Computed values

PBE predicts that Co$_3$PdH (Pm-3m, #221) has a D$_{calc}$ of 9.40 g/cm³, an energy relative to competing phases of 105 meV per atom, an atomisation energy per atom of 4.14 eV per atom and a DOS at E$_F$ of 0.86 per eV per atom.
LDA gives V$_2$Pt$_3$ (I4/mmm, #139) a calculated E$_g$ of 0.00 eV.
r2SCAN+U predicts that LiVMoO$_6$ (Cm, #8) (remark: the crystal is unstable) has an oxidative decomposition voltage relative to lithium metal of 3.90 V and a lower limit of the electrochemical stability window vs. Li of 3.78 V.
PBE predicts that MgBrF$_5$ (Imma, #74) has a D$_{calc}$ of 2.66 g/cm³, an energy relative to competing phases of 38 meV per atom and an atomisation energy per atom of 3.24 eV per atom.
r2SCAN predicts that CaSnO$_3$ (Pnma, #62) has a calculated E$_g$ of 3.25 eV. As measured, it has an optical gap of 4.44 eV (perovskite).
r2SCAN+rVV10 gives Ni3Te (I4/mmm) an atomic volume of 15.7 Å³ per atom.
r2SCAN predicts that zircon-type LuVO$_4$ has an atomic volume of 12.8 Å³ per atom. In experiments on it, the volume is 12.80 Å³/atom (298 K, diffraction).
r2SCAN gives K$_2$MnF$_5$ (P-1, #2) (bands: r2scan) a frontier d-electron bandwidth W of 2.13 eV, a largest transfer integral within the frontier d-band manifold of 0.152 eV and a spread in frontier d-orbital energies ε$_d$ of 1.96 eV.